{"formula": "Fe2Co2Pd", "sg": "R3m", "xc": "EAM (force field)", "remark": "without LO-TO splitting", "top zone-centre optical mode [cm^-1]": 281}
{"formula": "Fe3AlO6", "sg": "R3", "xc": "rigid-ion Morse (force field)", "remark": "without LO-TO splitting", "top zone-centre optical mode [cm^-1]": 878}
{"formula": "orthorhombic Pb11Bi", "sg": "Pmm2", "xc": "PET-MAD-S 1.6 (machine-learned potential)", "remark": "without LO-TO splitting", "top zone-centre optical mode [cm^-1]": 65}
{"formula": "GaSe (gallium selenide)", "case": "sheet, +1.6% equibiaxial in-plane strain", "xc": "PBE", "remark": "without LO-TO splitting", "top zone-centre optical mode [cm^-1]": 269}
{"formula": "Fe2Co2PdNi", "sg": "P4/mmm", "xc": "EAM (force field)", "remark": "without LO-TO splitting", "top zone-centre optical mode [cm^-1]": 276}
{"formula": "trigonal In2BSb3", "sg": "P-3m1", "xc": "MACE-MPA-0 (machine-learned potential)", "remark": "without LO-TO splitting", "top zone-centre optical mode [cm^-1]": 207}
{"formula": "orthorhombic LaAu", "sg": "Cmcm", "case": "at 0.5 gigapascals", "xc": "PBEsol", "remark": "without LO-TO splitting", "top zone-centre optical mode [cm^-1]": 124}
{"formula": "tetragonal Hf2N (dihafnium nitride)", "sg": "P4_2/mnm", "xc": "PBEsol", "remark": "without LO-TO splitting", "top zone-centre optical mode [cm^-1]": 576}
{"formula": "orthorhombic ZrNbSi4", "sg": "F222", "xc": "PET-OMat-S (machine-learned potential)", "remark": "without LO-TO splitting", "top zone-centre optical mode [cm^-1]": 392}
{"formula": "trigonal Sn2GeSe6", "sg": "P-31m", "case": "+2.4% biaxial strain parallel to (0001)", "xc": "LDA", "remark": "without LO-TO splitting", "top zone-centre optical mode [cm^-1]": 242}
{"formula": "monoclinic TiPtS2Se2", "sg": "P2/m", "xc": "MACE-MPA-0+D3(BJ) (machine-learned potential)", "remark": "without LO-TO splitting", "top zone-centre optical mode [cm^-1]": 307}
{"formula": "MoWO6", "sg": "P4/mmm", "case": "+1.5% biaxial strain in the (001) plane", "xc": "PBEsol", "remark": "without LO-TO splitting", "top zone-centre optical mode [cm^-1]": 918}
{"formula": "trigonal K3NaCr2O8", "sg": "P-3m1", "xc": "PBE", "remark": "without LO-TO splitting", "top zone-centre optical mode [cm^-1]": 959, "experimental value": "highest zone-centre phonon = 943.5 cm⁻¹ (powder, 297 K, infrared absorption)"}
{"formula": "cubic C (carbon)", "sg": "Fd-3m", "case": "uniaxial strain ∥ [110]: -1%", "xc": "PBEsol", "remark": "without LO-TO splitting", "top zone-centre optical mode [cm^-1]": 1331, "experimental value": "unstrained C (diamond, Fd-3m): highest zone-centre phonon = 1332 cm⁻¹ (single crystal, T2g, Raman)"}
{"formula": "TaNbP2O10", "sg": "Pm", "xc": "PET-OMat-S+D3(BJ) (machine-learned potential)", "remark": "without LO-TO splitting", "top zone-centre optical mode [cm^-1]": 1054}
{"formula": "orthorhombic YSc2In2N5", "sg": "Immm", "xc": "PBE", "remark": "without LO-TO splitting", "top zone-centre optical mode [cm^-1]": 572}
{"formula": "hexagonal Mg2Pt", "sg": "P6_222", "xc": "PET-OMat-S (machine-learned potential)", "remark": "without LO-TO splitting", "top zone-centre optical mode [cm^-1]": 296}
{"formula": "CdHgTe2", "sg": "P3m1", "case": "+1% biaxial strain in the (0001) plane", "xc": "PBEsol", "remark": "without LO-TO splitting", "top zone-centre optical mode [cm^-1]": 141}
{"formula": "C15 ScAl2", "case": "+1.5% biaxial strain parallel to (001)", "xc": "WC", "remark": "without LO-TO splitting", "top zone-centre optical mode [cm^-1]": 466}
{"formula": "NaTl", "sg": "Fd-3m", "xc": "PBE", "remark": "without LO-TO splitting", "top zone-centre optical mode [cm^-1]": 141}
{"formula": "TlGaSeTe", "sg": "P4mm", "xc": "MACE-MPA-0 (machine-learned potential)", "remark": "without LO-TO splitting", "top zone-centre optical mode [cm^-1]": 97}
{"formula": "monoclinic TiRuWN3", "sg": "Pm", "xc": "MACE-MPA-0 (machine-learned potential)", "remark": "without LO-TO splitting", "top zone-centre optical mode [cm^-1]": 508}
{"formula": "rhombohedral Cu2PtWO6", "sg": "R-3", "xc": "PET-OMat-S (machine-learned potential)", "remark": "without LO-TO splitting", "top zone-centre optical mode [cm^-1]": 705}
{"formula": "hexagonal diamond silicon", "sg": "P6_3/mmc", "xc": "Tersoff (force field)", "remark": "without LO-TO splitting", "top zone-centre optical mode [cm^-1]": 536, "experimental value": "highest zone-centre phonon = 516 cm⁻¹ (4-layer polytype, powder, Raman at room temperature)"}